First-principles data

Compound; Space group; Functional; Atomic volume [Å3/atom]; experimental value
dysprosium arsenide (DyAs); Fm-3m, cubic; r2SCAN meta-GGA; 24.4; volume = 24.14 Å³/atom (diffraction)
thallium magnesium hafnium selenide (Tl2MgHfSe4); C2/c, monoclinic; r2SCAN+rVV10; 25.6; -